{"formula": "CoTiSi", "sg": "P21/m, monoclinic", "case": "(010) surface, 3.6 Å thin film", "xc": "PBEsol+SOC", "theoretical electronic band gap [eV]": 0.00}
{"formula": "Ag2BaGe2", "case": "(100) film, around 9 Å in thickness", "xc": "HSE06 hybrid DFT", "theoretical electronic band gap [eV]": 0.00}
{"formula": "ZnMg3O4", "sg": "P4/nmm, tetragonal", "case": "(100) surface, 7.5 Å thin film", "xc": "rVV10", "theoretical electronic band gap [eV]": 0.90}
{"formula": "CdCaBaAs2", "sg": "Cmc21, orthorhombic", "case": "(110) surface, 8.6 Å thin film", "xc": "HSE06 hybrid DFT", "theoretical electronic band gap [eV]": 1.35}
{"formula": "CdRb2F2Cl2", "sg": "I4/mmm, tetragonal", "case": "(100) surface, 4.6 Å thin film", "xc": "DFT-LDA", "theoretical electronic band gap [eV]": 4.01}
{"formula": "Pb2SSe", "sg": "I41/amd", "case": "(101) surface, 10.7 Å film", "xc": "EV93", "theoretical electronic band gap [eV]": 1.49, "lab value": "bulk PbS0.5Se0.5 (alloy, Fm-3m): band gap = 0.33 eV (300 K)"}
{"formula": "PdCa3Ba", "sg": "P63/mmc, hexagonal", "xc": "HSE06 hybrid DFT", "theoretical electronic band gap [eV]": 0.00}
{"formula": "AlInPd2", "sg": "P4/mmm, tetragonal", "xc": "DFT-LDA", "theoretical electronic band gap [eV]": 0.00}
{"formula": "InAl2P3", "sg": "Cc", "xc": "N12", "theoretical electronic band gap [eV]": 1.88}
{"formula": "CuCN2", "sg": "Cmcm, orthorhombic", "case": "sheet, layer number N = 1", "xc": "r2SCAN+D3(BJ)", "theoretical electronic band gap [eV]": 0.00}
{"formula": "Zr2Ti2C3", "sg": "C2/m", "case": "(001) surface, 10.5 Å film", "xc": "HSEsol", "theoretical electronic band gap [eV]": 0.00}
{"formula": "Al3MoTi2", "sg": "Cmmm, orthorhombic", "case": "(100) surface, 6.1 Å thin film", "xc": "HSE06 hybrid DFT", "theoretical electronic band gap [eV]": 0.00}
{"formula": "Ta5Pd", "sg": "P4/mmm", "case": "(110) surface, 7.0 Å film", "xc": "r2SCAN+SOC", "theoretical electronic band gap [eV]": 0.00}
{"formula": "VSnO4", "sg": "I41md", "case": "(110) surface, 13.9 Å film", "xc": "HSE03", "theoretical electronic band gap [eV]": 0.00}
{"formula": "SnZnO3", "sg": "R3m, rhombohedral", "case": "sheet, N = 2 layers", "xc": "HSE06+D3(BJ)", "theoretical electronic band gap [eV]": 0.27, "lab value": "SnZnO3 (phase not stated): band gap = 3.5 eV (1e+20 carriers per cm³)"}
{"formula": "H3OBr", "sg": "R3m, rhombohedral", "case": "sheet, N = 2 layers", "xc": "HSEsol", "theoretical electronic band gap [eV]": 5.75}
{"formula": "Mg2Sc6O", "sg": "Fm-3m", "case": "(111) surface, 5.2 Å film", "xc": "HSE06 hybrid DFT", "theoretical electronic band gap [eV]": 0.00}
{"formula": "GaPdZr2", "sg": "P4/mmm, tetragonal", "case": "(110) surface, 4.3 Å thin film", "xc": "HSE06 hybrid DFT", "theoretical electronic band gap [eV]": 0.00}
{"formula": "Ta2Te2Se", "sg": "C2/m, monoclinic", "xc": "HSE06+D3(BJ)", "theoretical electronic band gap [eV]": 0.00}
{"formula": "AlRu2Si", "sg": "P4/mmm, tetragonal", "case": "(110) surface, 8.3 Å thin film", "xc": "rVV10", "theoretical electronic band gap [eV]": 0.00}
{"formula": "CaHgSn", "case": "(10-10) film, about 8 Å thick, with Au for the outermost Hg", "xc": "HISS+SOC", "theoretical electronic band gap [eV]": 0.00}
{"formula": "Sn5Co2Lu3La", "sg": "Cm, monoclinic", "xc": "HSEsol", "theoretical electronic band gap [eV]": 0.00}
{"formula": "MoTiNb2C4", "sg": "I-4m2, tetragonal", "case": "(100) surface, 11.0 Å thin film", "xc": "HISS", "theoretical electronic band gap [eV]": 0.00}
{"formula": "ScGe2", "sg": "Cmcm, orthorhombic", "case": "(001) surface, 5.7 Å thin film", "xc": "HISS", "theoretical electronic band gap [eV]": 0.00, "lab value": "bulk ScGe2 (Cmcm): band gap = 0 eV (a metal, no gap)"}